{"formula": "ZnFeRuY2", "sg": "Imm2, no. 44", "xc": "TM", "total magnetic moment per atom [μ_B/atom]": 0.39}
{"formula": "KHSe", "sg": "R3m, no. 160", "xc": "DFT (PBEsol)", "stiffness matrix element C44 [GPa]": 9.60, "shear modulus (VRH average) [GPa]": 5.50, "Hill-averaged Young's modulus [GPa]": 14.88, "Poisson's ratio (Hill)": 0.352, "longitudinal acoustic velocity (polycrystalline average) [km/s]": 2.984, "aggregate shear-wave velocity V_S [km/s]": 1.426}
{"formula": "InV2", "sg": "I4/mmm, no. 139", "case": "-1% biaxial strain in the (001) plane", "xc": "r²SCAN+SOC", "N(E) within ~0.2 eV of E_F [states/eV per atom]": 0.617, "average electron speed at the Fermi level [10⁵ m/s]": 3.897, "strain-induced change in total energy [meV per atom]": 2.867, "average in-plane normal stress (+ tensile, − compressive) [GPa]": -2.925}
{"formula": "NiB2", "sg": "P63/mmc", "xc": "DFT (PBEsol)", "softest optical mode frequency at q = 0 (negative if unstable) [1/cm]": 216.2}
{"formula": "BaMg3O4", "sg": "Cmmm", "xc": "DD-r²SCANH", "calculated electronic band gap [eV]": 4.87}
{"formula": "SnZnHfSc", "sg": "P4mm, no. 99", "xc": "r²SCAN+rVV10", "calculated electronic band gap [eV]": 0.00}
{"formula": "Ag4In3GaO8", "sg": "P-3m1", "xc": "DFT (PBEsol)", "stiffness matrix element C33 [GPa]": 345.7, "stiffness matrix element C44 [GPa]": 12.12, "Poisson's ratio (Hill)": 0.382}
{"formula": "B2 cobalt aluminide", "sg": "Pm-3m, no. 221", "case": "+1.5% shear strain between [001] and [110]", "xc": "DFT (PBEsol)", "softest optical mode frequency at q = 0 (negative if unstable) [1/cm]": 331.0}
{"formula": "molybdenum(VI) oxide (MoO3)", "sg": "Pbcm, no. 57", "xc": "PET-OMAD-S (machine-learned potential)", "average volume per atom [Å³ per atom]": 14.0, "lab value": "MoO3 (Pnma): volume = 12.69 Å³/atom (diffraction)"}
{"formula": "Ti2ZrZn3N6", "sg": "P31m, no. 157", "xc": "HSE06 hybrid DFT", "remark": "doubtful: it includes the strain energy of another functional's geometry", "E_mix (ref. ZnZrN2 and ZnTiN2, both P3m1) [meV per atom]": 11.25}
{"formula": "Mg3Te2Cl2", "sg": "I213, no. 199", "xc": "HSE06 hybrid DFT", "electron effective mass m* [m0]": 0.69}
{"formula": "RuSrO4F", "sg": "C2/m, no. 12", "case": "on the lattice of CaRuO4F", "xc": "AM05", "N(E) within ~0.4 eV of E_F [states/eV per atom]": 0.509, "near-E_F spin polarization [%]": 44.18, "largest local magnetic moment (spin contribution) [μ_B]": 0.507}
{"formula": "strontium hexafluorotitanate (SrTiF6)", "sg": "R-3m, no. 166", "xc": "PET-MAD-S 1.6+D3(BJ) (machine-learned potential)", "shear modulus (VRH average) [GPa]": 25.45, "Hill-averaged Young's modulus [GPa]": 67.94, "stiffness matrix element C11 [GPa]": 106.5, "stiffness matrix element C12 [GPa]": 64.71, "stiffness matrix element C13 [GPa]": 33.77, "stiffness matrix element C33 [GPa]": 139.2}
{"formula": "BSH", "sg": "P21/m, no. 11", "xc": "evGW@r²SCAN", "calculated E_g (direct) [eV]": 6.217}
{"formula": "ZnMg4O5", "sg": "Immm, no. 71", "case": "at 6 GPa", "xc": "r2SCAN meta-GGA", "cell length a [Å]": 2.948, "b-axis lattice constant [Å]": 4.166, "unit-cell edge length c [Å]": 14.73, "crystallographic density D_x [g/cm³]": 4.452, "mean nearest-neighbor separation [Å]": 2.073, "minimum distance from Mg to its nearest neighbors [Å]": 2.061}
{"formula": "Na5KH4F2", "sg": "Cmmm, no. 65", "xc": "DFT (PBEsol)", "formation enthalpy [eV per atom]": -1.01}
{"formula": "CdSc4C2S", "sg": "P-6m2", "xc": "DFT (PBEsol)", "stiffness matrix element C33 [GPa]": 165.6, "stiffness matrix element C44 [GPa]": 16.53, "Poisson's ratio (Hill)": 0.314, "longitudinal acoustic velocity (polycrystalline average) [km/s]": 5.793, "aggregate shear-wave velocity V_S [km/s]": 3.015, "elastic Debye temperature θ_D [K]": 393.9}
{"formula": "CrPt2Ni", "sg": "P4/mmm", "xc": "SevenNet-l3i5 (machine-learned potential)", "average volume per atom [Å³ per atom]": 13.7}
{"formula": "Li2Nb2Se3S", "sg": "P3m1", "xc": "r2SCAN meta-GGA", "hole conductivity effective mass (directional harmonic mean) [m0]": 0.622}
{"formula": "Au3Mg3Ge", "sg": "R-3m, no. 166", "xc": "AM05", "N(E) within ~0.2 eV of E_F [states/eV per atom]": 0.333}
{"formula": "Ru3Zr2GeSi3", "sg": "Amm2, no. 38", "xc": "DFT (PBEsol)", "formation enthalpy [eV per atom]": -0.62}
{"formula": "Ca3SrO8", "sg": "P2, no. 3", "xc": "mTASK", "electron effective mass m* [m0]": 1.67}
{"formula": "H2Sb2ZrO6", "sg": "P-3m1, no. 164", "xc": "rVV10", "remark": "doubtful: it relaxed to a cell whose proportions differ from the given one's by over 8%", "electron effective mass m* [m0]": 0.64}
{"formula": "CuZn2As", "sg": "Fm-3m, no. 225", "xc": "HSE06 hybrid DFT", "formation enthalpy [eV per atom]": 0.19}
{"formula": "W3Ta2Ge", "sg": "R-3m, no. 166", "xc": "HSE06 hybrid DFT", "average volume per atom [Å³ per atom]": 16.7}
{"formula": "KNaZn2As2", "sg": "P-3m1", "xc": "r2SCAN meta-GGA", "average volume per atom [Å³ per atom]": 23.8}
{"formula": "Ca2GeI6", "sg": "R-3m, no. 166", "xc": "PET-OMAD-S+D3(BJ) (machine-learned potential)", "stiffness matrix element C44 [GPa]": 9.12, "Poisson's ratio (Hill)": 0.276}
{"formula": "Cs2MoF5", "sg": "P4/mmm", "xc": "HSE06 hybrid DFT", "remark": "not the ground state", "largest local magnetic moment (spin contribution) [μ_B]": 1.964}
{"formula": "InBN2", "sg": "P-4m2, no. 115", "xc": "DFT (PBEsol)", "elastic Debye temperature θ_D [K]": 649.9}
{"formula": "Na3TeF", "sg": "Pm-3m, no. 221", "xc": "PET-OMAD-S+D3(BJ) (machine-learned potential)", "lattice thermal conductivity at 300 K, averaged over x, y and z [W/m·K]": 2.063, "Tr(κ_L)/3 at 300 K with zero isotopic mass variance [W/m·K]": 2.076}
{"formula": "VRuNi", "sg": "P-6m2", "xc": "PET-OMat-S (machine-learned potential)", "softest optical mode frequency at q = 0 (negative if unstable) [1/cm]": -61.03}
{"formula": "NaSrP", "sg": "F-43m", "xc": "PET-MAD-S 1.6 (machine-learned potential)", "longitudinal acoustic velocity (polycrystalline average) [km/s]": 4.796, "aggregate shear-wave velocity V_S [km/s]": 2.743, "elastic Debye temperature θ_D [K]": 295.2}